Mn3Sn (space group P63/mmc); DFT-r2SCAN; bulk modulus B0 69 GPa [measured: bulk modulus 64.5 GPa (hexagonal kagome, antiferromagnetic, single crystal, 300 K, resonant ultrasound spectroscopy)]
matlockite-type strontium fluorochloride; DFT-PBEsol; bulk modulus B0 54 GPa [measured: bulk modulus 61 GPa]
hcp Sc (space group P63/mmc); r²SCAN, Reuss's bound at 300 K; bulk modulus B0 55 GPa [measured: bulk modulus 56.6 GPa (α, close-packed hexagonal, 300 K)]
intermetallic ErPdBi (space group #216); r²SCAN+D4; bulk modulus B0 93 GPa
1T-titanium diselenide; PBE+D3, Reuss's bound, as under hydrostatic pressure; bulk modulus B0 41 GPa
LiN3 (space group C2/m); optB88-vdW, Reuss's bound, as under hydrostatic pressure; bulk modulus B0 35 GPa [measured: bulk modulus 19.1 GPa (equation of state)]
magnesium aluminate spinel (space group #227); DFT-r2SCAN; bulk modulus B0 201 GPa [measured: bulk modulus 192 GPa (spinel, single crystal, 300 K, high-pressure single-crystal X-ray diffraction)]
hcp magnesium; HSE06+D3; bulk modulus B0 43 GPa [measured: bulk modulus 35.4 GPa (isothermal)]